Simulation summary

HfOS in P213 | DFT (PBEsol) | unit-cell edge length a 5.648 Å | theoretical density 8.354 g cm⁻³ | nearest-neighbor distance averaged over all atoms 2.233 Å | minimum interatomic distance 2.064 Å; vs experiment: a = 5.682 Å (single crystal, X-ray diffraction)
Al<sub>2</sub>PAs in R3m, biaxially strained by +4.5% in the (0001) plane ({111} in cubic notation) | DFT (PBEsol) | unit-cell edge length a 4.119 Å | cell length c 18.88 Å
CuPt-ordered In<sub>2</sub>AsSb in R3m, Sn<sub>In</sub> defect (next to 3 As and 1 Sb), 1 of 14 replaced | DFT (PBEsol) | unit-cell edge length a 4.488 Å | cell length c 21.81 Å | average distance from the dopant site to its 4 nearest neighbors 2.765 Å | change in average atomic volume 0.909 %
Ga<sub>4</sub>Al<sub>2</sub>N<sub>5</sub>P in P3m1, O<sub>N</sub> defect (site 5 of 5), 20% O-doped | DFT (PBE) | unit-cell edge length a 3.326 Å | cell length c 16.27 Å | average distance from the dopant site to its 4 nearest neighbors 1.992 Å | change in average atomic volume 2.660 %
WMo<sub>7</sub>N<sub>8</sub> in Pmm2, Ta<sub>Mo</sub> defect (site 3 of 5), 1 of 14 replaced | r2SCAN meta-GGA | unit-cell edge length a 2.849 Å | b 11.44 Å | cell length c 4.935 Å | average distance from the dopant site to its 6 nearest neighbors 2.224 Å | change in average atomic volume 0.458 %
Zr2CN in P4/mmm | DFT (PBE) | unit-cell edge length a 3.290 Å | cell length c 4.648 Å | theoretical density 6.882 g cm⁻³ | nearest-neighbor distance averaged over all atoms 2.324 Å | minimum interatomic distance 2.324 Å
WMoS4 in P-6m2, under -3% of biaxial strain in the (0001) plane | PBE+D3(BJ) | unit-cell edge length a 3.056 Å | cell length c 12.23 Å
diamond cubic Si in Fd-3m | DFT (PBE) | unit-cell edge length a 5.476 Å | theoretical density 2.272 g cm⁻³ | nearest-neighbor distance averaged over all atoms 2.371 Å | mean bond length at the Si site for 4-fold coordination 2.371 Å; vs experiment: a = 5.42 Å (diamond, 290 K), density 2.34 g/cm³ (approximate)
LaIr<sub>2</sub> in Fd-3m, Cu<sub>Ir</sub> defect, 25% Cu-doped | DFT (PBE) | unit-cell edge length a 7.690 Å | average distance from the dopant site to its 6 nearest neighbors 2.663 Å | change in average atomic volume -2.119 %
Ga<sub>3</sub>NAs<sub>2</sub> in P3m1, Si<sub>As</sub> defect (site 2 of 2), 1 of 8 replaced | DFT (PBEsol) | unit-cell edge length a 3.724 Å | cell length c 9.312 Å | average distance from the dopant site to its 4 nearest neighbors 2.337 Å | change in average atomic volume -0.612 %
spinel Ge<sub>3</sub>N<sub>4</sub> | DFT (PBEsol) | unit-cell edge length a 8.248 Å | theoretical density 6.484 g cm⁻³ | nearest-neighbor distance averaged over all atoms 1.930 Å | mean bond length at the Ge site for 4-fold coordination 1.965 Å; vs experiment: a = 8.213 Å (γ, spinel), density 6.57 g/cm³ (γ, spinel)
cubic CdF<sub>2</sub> | DFT (PBEsol) | unit-cell edge length a 5.396 Å | theoretical density 6.358 g cm⁻³ | nearest-neighbor distance averaged over all atoms 2.337 Å | mean bond length at the Cd site for 8-fold coordination 2.337 Å; vs experiment: a = 5.4 Å (fluorite, 298 K), density 6.34 g/cm³ (fluorite, single crystal, 297.65 K)
GeTe, isolated sheet | DFT (PBE) | unit-cell edge length a 4.245 Å | nearest-neighbor distance averaged over all atoms 2.732 Å | geometric thickness (center to center of the outermost atoms) 3.034 Å | mean bond length at the Te site for 3-fold coordination 2.832 Å
Ta<sub>2</sub>S<sub>5</sub> in Pmmn | DFT (PBEsol) | unit-cell edge length a 4.612 Å | b 14.91 Å | cell length c 5.194 Å | theoretical density 4.855 g cm⁻³ | nearest-neighbor distance averaged over all atoms 2.264 Å | minimum interatomic distance 2.154 Å
WMo<sub>3</sub>N<sub>4</sub> in P-3m1, Bi<sub>W</sub> defect, 1 of 4 replaced | DFT (PBE) | unit-cell edge length a 2.886 Å | cell length c 11.66 Å | average distance from the dopant site to its 6 nearest neighbors 2.442 Å | change in average atomic volume 3.571 %
ZrMoIr<sub>2</sub>Si<sub>2</sub> in Pmc2<sub>1</sub> | DFT (PBEsol) | unit-cell edge length a 3.849 Å | b 7.247 Å | cell length c 6.387 Å | theoretical density 11.70 g cm⁻³ | nearest-neighbor distance averaged over all atoms 2.473 Å | minimum interatomic distance 2.348 Å